[r²SCAN] CaLa3Al8 (space group P3m1, No. 156): average DOS within approximately ±0.4 eV of the Fermi level = 0.560 states/eV per atom
[r²SCAN] Cu2CdGeS4 (space group I-42m): V/N = 20 Å³ per atom; vs measured: Cu2CdGeS4 (Pmn21): volume 19.85 Å³/atom (diffraction)
[PET-OMat-S (machine-learned potential)] NaLi2BiBr6 (space group R3, No. 146): lowest Γ-point phonon frequency excluding acoustic modes (imaginary reported as negative) = 44.97 cm^-1
[HSEsol] stannite-type copper cadmium tin selenide, [001] axis strained uniaxially by +1.5%: V/N = 24 Å³ per atom; vs measured: unstrained Cu2CdSnSe4 (I-42m): volume 24.26 Å³/atom (diffraction)
[HSE] ZrTaSe2Te2 (space group P3m1, No. 156), with the lattice vectors of ZrPtSe2Te2: average DOS within approximately ±0.2 eV of the Fermi level = 0.432 states/eV per atom
[WC] Sr2ScTaO6 (space group P4/mmm, No. 123): computed direct gap E_g,dir = 2.911 eV
[r²SCAN] V5Au (space group Cmmm, No. 65): cell length a = 4.411 Å, unit cell dimension b = 12.26 Å, c = 3.067 Å, density = 9.041 g/cm^3, average nearest-neighbor distance = 2.497 Å
[GGA-PBEsol] manganese fluorotitanate (MnTiF6) (space group Fm-3m, No. 225), [111] axis strained uniaxially by +1% (remark: without LO-TO splitting): highest phonon wavenumber at q = 0 (without LO–TO splitting) = 615 cm^-1
[HSE] Lu2Al2GaN5 (space group R-3m, No. 166): computed direct gap E_g,dir = 3.185 eV
[GGA-PBEsol] ordered TiPtNiIn0.5Al0.5 (space group P-4m2, No. 115): lowest Γ-point phonon frequency excluding acoustic modes (imaginary reported as negative) = 62.12 cm^-1
[MS1] Sb2OSeS (space group P1, No. 1): ΔE_f = -0.6 eV/atom
[GGA-PBEsol] YGe3 (space group Cmcm, No. 63), under uniaxial strain of +2% in the [010] direction, other dimensions fixed: lowest Γ-point phonon frequency excluding acoustic modes (imaginary reported as negative) = 60.14 cm^-1
[GGA-PBEsol] BaAg2Pb2 (space group I4/mmm, No. 139): lowest Γ-point phonon frequency excluding acoustic modes (imaginary reported as negative) = -30.11 cm^-1
[PET-MAD-S 1.6 (machine-learned potential)] A15 vanadium-gallium, +5.4% [110]/[001] shear strain: E(ε) − E(0) = 5.096 meV per atom, stress in shear = 2.257 GPa
[HSE] TiZrCN (space group R3m, No. 160): computed E_g = 0.0 eV
[GGA-PBEsol] CaEu3Sn8 (space group P-3m1, No. 164): magnetic moment = 1.7 μ_B/atom